half-Heusler YNiBi by DFT (LDA) → V/N 21.0 Å³/atom
zincblende BP (F-43m), +2.4% biaxial strain in the (001) plane, other dimensions held by DFT (LDA) → average electron effective mass 0.32 mₑ [observed: unstrained BP (zincblende, F-43m): electron mass 0.67 m_e (300 K)]
sphalerite-type CdSe, +1.6% biaxial strain in the (001) plane by PBEsol on HSE06 bands+SOC → directionally averaged electron mobility at room temperature 750.5 cm2/V·s, electron mobility (strain-plane average, 300 K) 750.8 cm2/V·s, electron mobility μ_⊥ (perpendicular to the strained plane, T = 300 K) 749.9 cm2/V·s, one-third of the trace of the hole mobility tensor at room temperature 61.65 cm2/V·s, μ_p (∥ strained plane, avg., 300 K) 51.39 cm2/V·s, μ_p normal to the strained plane at room temperature 82.17 cm2/V·s [observed: unstrained CdSe (zincblende, F-43m): hole mobility 10 cm²/(V s) (intrinsic); unstrained CdSe (β, F-43m): electron mobility 500 cm²/(V s) (single crystal, 300 K, largest measured, nearly pure)]
B₃N₂P (I-4m2) by DFT-PBEsol (remark: doubtful) → harmonic average of the effective mass of holes over crystal directions 0.271 mₑ
K2NiF4-type Ba₂SnO₄, +0.8% uniaxial strain along [001] by GLLB-SC → harmonic average of the effective mass of holes over crystal directions 1.765 mₑ
InAl₃P₄ (R3m), on the lattice of InAl3As4 by rSCAN → average electron effective mass 0.35 mₑ
TiSiC2 (P3m1), -1% uniaxial strain along [1-100] by DFT-PBEsol → bulk modulus 184 GPa
LiAlGeO₄ (I-4) by DFT (LDA) → V/N 11.9 Å³/atom [observed: LiAlGeO4 (R-3): volume 11.98 Å³/atom (diffraction)]
Ta₂NbN₃ (R32), +2.4% biaxial strain in the (0001) plane by MACE-MPA-0 (machine-learned potential) → ΔE vs. the undeformed cell 31.06 meV/atom, half-trace of the in-plane stress tensor (compression negative) 18.53 GPa
HfNbCN (P3m1) by DFT (r2SCAN) → ρλ figure of merit for basal-plane transport 42.52 10⁻¹⁶ Ω m², product of resistivity and electron mean free path along the c direction 19.16 10⁻¹⁶ Ω m², Poisson's ratio (Hill) 0.263, speed of sound (longitudinal, polycrystalline) 6.798 km s⁻¹, transverse wave speed c_T in a polycrystalline solid 3.856 km s⁻¹, Debye temperature Θ_D from the average sound velocity 566.3 K
InGa3P4 (P-4m2) by PET-OMAD-S (machine-learned potential) → enthalpy of formation -0.34 eV per atom
Al₄SbP₃ (P-43m) by PET-OMAD-S (machine-learned potential) → bulk modulus 72 GPa